Calculated properties

GeSiC2 in P-6m2, -2% uniaxial strain along [1-100] by PBE+D3(BJ) => average electron effective mass 0.40 m_e
wurtzite ZnO in P63mc, +2.25% biaxial strain in the (0001) plane, other dimensions held by DFT-PBE => average electron effective mass 0.12 m_e [experimental value: unstrained ZnO (P63mc): electron mass = 0.27 m_e (mean value)]
KO3Br in R3m by DFT (LDA) => average electron effective mass 0.52 m_e
defect chalcopyrite HgGa2Se4 by WC => average electron effective mass 0.10 m_e
antifluorite Li2Te in Fm-3m, uniaxial strain ε = +1.2% along [111] by PBE+D3 (remark: doubtful) => average electron effective mass 0.31 m_e
marcasite FeS2, pressure: 10 GPa by DFT (LDA) (remark: doubtful) => average electron effective mass 1.41 m_e
HfSiC2 in P3m1 by DFT-PBEsol => average electron effective mass 0.34 m_e
Si2N2O in Cmc21, at 8 GPa by DFT (LDA) => average electron effective mass 0.49 m_e
YGaN2 (yttrium gallium nitride) in P-4m2, +1.5% (110) biaxial strain, out-of-plane dimension fixed by DFT-PBE => average electron effective mass 0.22 m_e
CuAu-ordered InGaP2, under biaxial strain of -2% in the (001) plane by rSCAN => average electron effective mass 0.11 m_e [experimental value: InGaP2 (alloy, F-43m): electron mass = 0.092 m_e (film, optically detected cyclotron resonance)]
zinc-blende CdTe in F-43m by DFT-PBEsol => average electron effective mass 0.05 m_e [experimental value: electron mass = 0.111 m_e]
stishovite (SiO2), uniaxial strain ε = -2.4% along [110] by DFT-PBEsol => average electron effective mass 0.44 m_e [experimental value: SiO2 (amorphous): electron mass = 0.5 m_e (film, tunnelling effective mass, thermally grown thin oxide, Fowler-Nordheim tunnelling)]
ScGaN2 (scandium gallium nitride) in R3m by rSCAN => average electron effective mass 0.23 m_e
LuScInN3 (lutetium scandium indium nitride) in I4mm by DFT (r2SCAN) => average electron effective mass 0.30 m_e
layered LiCoO2, pressure: 15 GPa by DFT-PBEsol => average electron effective mass 1.60 m_e
BaSb2O6 in P-31m by PBE+D3(BJ) => average electron effective mass 0.44 m_e
cubic perovskite CsHgF3 in Pm-3m, pressure: 5 GPa by mBJ => average electron effective mass 0.46 m_e
Rb2NaRhF6 in Fm-3m by DFT (LDA) => average electron effective mass 1.81 m_e
rock salt LiCl by optB88-vdW => average electron effective mass 0.41 m_e
Al3PAs2 in P3m1, under biaxial strain of +1% in the (10-10) plane by DFT (r2SCAN) => average electron effective mass 0.33 m_e
sulvanite-type Cu3VSe4, using the Cu3NbSe4 cell parameters by DFT-PBEsol => average electron effective mass 1.50 m_e
β-NaN3, pressure: 2.5 GPa by DFT (LDA) => average electron effective mass 1.45 m_e
CuAu-ordered GaAlN2 in P-4m2, under biaxial strain of +0.8% in the (001) plane by DFT-PBE => average electron effective mass 0.25 m_e
Cs2SnBr5Cl in I4mm by optB88-vdW => average electron effective mass 0.33 m_e